Simulation summary

VCuO$_{2}$ (P6$_{3}$/mmc) (external pressure of 3 GPa) was studied in DFT-PBEsol, where its N(E) within ~0.2 eV of E$_{F}$ equals 0.656 states/eV per atom, its spin polarisation in the vicinity of the Fermi level equals 83.35 % and its largest atomic spin magnetic moment equals 1.407 μ_B. zirconium(III) nitride (P6$_{3}$/mmc) (+1.5% isotropic strain within the (0001) plane) was studied in DFT-PBEsol, where its atomic volume equals 12.1 Å^3/atom. Experiment gives unstrained ZrN (Fm-3m) a volume of 11.99 Å³/atom (diffraction).